Within r²SCAN+D3(BJ), Mg3CdO4 (Pmmm) is found to have a volume per atom of 10.3 Å^3/atom. Within HSE06, M-YTaO4 (C2/c) (at 3 GPa) is found to have a volume per atom of 12.0 Å^3/atom. Measurements on YTaO4 (P2/c) at ambient pressure find a volume of 12.25 Å³/atom (diffraction).